Computed values

- ordered Si0.5Ge0.5 (space group C2/c), at 1 GPa: GGA-PBEsol mean atomic volume 21.2 A^3/atom
- AlScGaInS6 (space group Cm): SevenNet-0 (machine-learned potential) Hill-averaged shear modulus GH 21.21 GPa, polycrystalline Young's modulus (Hill) 56.76 GPa, Poisson's ratio (Hill) 0.338, longitudinal sound velocity vl (polycrystalline) 4.900 km/s, transverse wave speed cT in a polycrystalline solid 2.424 km/s, ΘD (elastic) 295.3 K
- Al2O3 (space group R-3): MACE-MPA-0+D3(BJ) (machine-learned potential) mean atomic volume 9.0 A^3/atom [experimental value: Al2O3 (R-3c): volume = 8.50 Å³/atom (diffraction)]
- GaAg2Li (space group Fm-3m): GGA-PBE ΔEf -0.23 eV per atom